Calculated properties

crystal	symmetry	case	method	remark	result	measured
lanthanum scandium oxide LaScO3	R-3	-	SevenNet-0 (machine-learned potential)	-	atomic volume 14.7 Å3/atom	LaScO3 (Pnma): volume = 13.31 Å³/atom (diffraction)
TiPd4	I4/m	-	r²SCAN	-	average DOS within approximately ±0.4 eV of the Fermi level 0.819 states/eV per atom	-
ordered MoGe0.5Si1.5	Amm2	-	WC	-	atomic volume 13.8 Å3/atom	-
cadmium zinc selenide Cd4Zn3Se7	R3m	-	PBEsol	-	E_form -0.59 eV atom⁻¹	-
2H-VSe2	P63/mmc	-	PBEsol	doubtful	average DOS within approximately ±0.2 eV of the Fermi level 0.344 states/eV per atom	-
indium aluminum nitride InAl5N6	P31m	-	PBEsol	-	frequency of the highest optical mode at Γ in the computed cell 751.2 1/cm	-
Ti5TaAl2C4	P3m1	-	SevenNet-l3i5 (machine-learned potential)	-	bulk elastic modulus 169 GPa	-
ordered Cs0.4Na0.6H	C2/m	-	PBEsol	-	lowest ω_opt(Γ) (< 0 if imaginary) 49.69 1/cm; one-third of the trace of the high-frequency dielectric tensor 3.442; orientationally averaged refractive index in the long-wavelength limit 1.855	-
intermetallic CaMgZn2In	I-4m2	-	SG4	without LO-TO splitting	highest optical phonon frequency at Γ 240 1/cm	-
lutetium indium tungsten oxide LuInW2O8	P-3m1	-	r²SCAN	doubtful	CBM effective mass 1.29 m_0	-
intermetallic ScZrCu6	P4/mmm	-	r2SCAN+SOC	-	E_form 0.06 eV atom⁻¹	-
lead selenide Pb3Se4	C2/m	-	PBEsol	-	bulk elastic modulus 34 GPa	-
TaW2Nb	C2/m	-	PBEsol	without LO-TO splitting	highest optical phonon frequency at Γ 247 1/cm	-
Rb2LiSb	F-43m	-	PBEsol	-	atomic volume 32.9 Å3/atom	-
ordered Sr0.5Ca0.5BiBS4	Cm	-	PBEsol	doubtful: the cell and its end members may not have kept one structure	mixing energy relative to SrBiBS4 and CaBiBS4 in the C2/m structure 6.826 meV/atom	-
As2Se3	P-3m1	+1.6% biaxial strain in the (0001) plane	SevenNet-l3i5+D3(BJ) (machine-learned potential)	-	strain energy per atom 3.153 meV/atom; average of the two in-plane principal stresses (tension taken as positive) 1.329 GPa	-
Ba2ZnO3	Immm	-	HSE06	-	atomic volume 17.0 Å3/atom	Ba2ZnO3 (C2/c): volume = 17.36 Å³/atom (diffraction)
MgPb2S2Se	Immm	-	SCAN0	-	computed Eg 1.72 eV	-
intermetallic MgGa5	P-62m	-	PBEsol	doubtful	average DOS within approximately ±0.2 eV of the Fermi level 0.360 states/eV per atom	-
RhCu2Al3	P-3m1	-	rev-vdW-DF2	-	average DOS within approximately ±0.2 eV of the Fermi level 0.236 states/eV per atom	-
silver zinc aluminum sulfide AgZn2AlS4	I-42m	-	TM	-	CBM effective mass 0.21 m_0	-
niobium gallium carbide Nb3GaC2	P63/mmc	-	r2SCAN+SOC	-	atomic volume 13.3 Å3/atom	-
Sr2CrNbO6	C2/m	at 2 GPa	WC	not the ground state	computed Eg 0.64 eV	Sr2CrNbO6 (Fm-3m) at ambient pressure: band gap = 2.36 eV (diffuse reflectance)
Ir7Al	Fm-3m	-	PBEsol	-	lowest ω_opt(Γ) (< 0 if imaginary) 93.16 1/cm; λe-ph 0.381; mean free path le of conduction electrons at 300 K 7.998 nm	-
lithium lanthanum telluride LiLaTe2	P3m1	-	PET-OMat-S (machine-learned potential)	-	E_form -1.37 eV atom⁻¹	-
calcium tin zinc antimonide CaSnZnSb2	Cmc21	-	PBEsol	-	bulk elastic modulus 43 GPa	-
platinum nitride PtN2	Pa-3	+0.75% uniaxial strain along [001]	r²SCAN	without LO-TO splitting	highest optical phonon frequency at Γ 898 1/cm	unstrained PtN2 (Pa-3): highest zone-centre phonon = 891 cm⁻¹ (Raman)
BaSWO6	P3	-	PBEsol	-	atomic volume 15.4 Å3/atom	-
intermetallic WTaAl2	Cmmm	-	HSE06	-	computed Eg 0.00 eV	-
CoNiGe2Si2	R-3m	-	MS-PBEl	-	E_form -0.29 eV atom⁻¹	-
full-Heusler Co2FeSi	-	-2.4% uniaxial strain along [001]	HSE06	-	net spin moment 1.50 Bohr magnetons per atom	unstrained Co2FeSi (Fm-3m): saturation moment per atom = 1.49 μB (bulk)
MgZrTeO6	P312	-	HSE06	-	lowest ω_opt(Γ) (< 0 if imaginary) 60.16 1/cm	-